formula & symmetry & system & method & result & observed \\
\hline
LiBeP & P$\bar{6}$m2 & - & mTASK & calculated band gap 0.00 eV & - \\
BeZn3STe3 & R3m & - & HSE06 & lattice constant a 8.277 Å; lattice constant c 10.05 Å; density 5.178 g/cm³; mean distance to the nearest neighbour 2.380 Å & - \\
In$_{2}$PbGeTe$_{2}$ & Cm & +2% biaxial strain in the (001) plane & vdW-DF3-opt2 & energy relative to the unstrained cell 4.369 meV/atom; mean in-plane stress, positive in tension 1.122 GPa & - \\
Y$_{3}$Ga$_{5}$O$_{4}$ & C2 & - & r2SCAN & density 5.288 g/cm³; mean distance to the nearest neighbour 2.173 Å; lattice constant a 6.473 Å; lattice constant b 11.30 Å; lattice constant c 6.644 Å; β of the conventional cell 118.6 ° & - \\
HfRuNiAl & F$\bar{4}$3m & - & SCAN & volume 14.2 Å³/atom & - \\
Sc$_{2}$InAuO$_{6}$ & P$\bar{1}$ & - & HSE06 & calculated band gap 3.33 eV & - \\
cinnabar-type HgSe & P3221 & - & PBEsol & volume 25.3 Å³/atom & HgSe (F-43m): volume 28.15 Å³/atom (diffraction) \\
Na$_{2}$ZnGeSeS$_{3}$ & Cm & - & PBEsol & formation energy -0.76 eV/atom & - \\